Simulation summary

## NiAl (space group P-6m2)
PBE results
density of states N(E) averaged over approximately EF ± 0.2 eV: 0.394 states/eV per atom
average electron speed at the Fermi level: 6.084 10⁵ m/s

## zinc-blende InSb (space group F-43m), at 8 GPa
PBE results
remark: without LO-TO splitting
ω_max(Γ): 202 1/cm
experiment: InSb (zinc blende, F-43m) at ambient pressure: highest zone-centre phonon 180 cm⁻¹ (Raman spectroscopy)

## ZrGeC₂ (space group P3m1, #156)
PET-OMAD-S (machine-learned potential) results
remark: without LO-TO splitting
ω_max(Γ): 670 1/cm

## HfNbN2 (space group P-6m2)
LDA results
bulk modulus: 327 GPa

## Ca₃AsCl₃ (space group Pm3̄m, #221), at the lattice parameters of Ca₃PCl₃
HSE06@PBE results
computed smallest direct gap: 2.737 eV

## cubic magnesium silicide
WC results
remark: doubtful: the gap is so narrow that the bands may be crossed or inverted
computed energy gap: 0.12 eV
experiment: band gap 0.78 eV (antifluorite, indirect, extrapolated to 0 K, electrical measurements)

## Cd3HgS4 (space group P-4m2)
PET-OMAD-S (machine-learned potential) results
G_VRH: 16.14 GPa
VRH Young's modulus: 44.43 GPa
c11: 87.32 GPa
c12: 38.64 GPa
c13: 53.92 GPa
c33: 70.78 GPa

## ZrAlC₂ (space group R3̄m, #166)
PBEsol results
c13: 129.5 GPa
c33: 311.7 GPa
c44: 52.07 GPa
direction-averaged ωp: 5.608 eV
ωp (basal plane): 5.800 eV
ħω_p,c: 5.204 eV